- potassium indium hydride (KInH) (R3̄m), (112̄0) facet, 7.6 Å film: r2SCAN (remark: doubtful: it includes the strain energy of another functional's geometry) γ_surf 0.43 J/m^2
- alpha-UO3 (P-3m1), (10-10) surface, 19.5 Å film: r2SCAN+D3(BJ) calculated bandgap 2.02 eV [lab value: UO3 (P-3m1): band gap 2.26 eV (film, UV-vis spectroscopy)]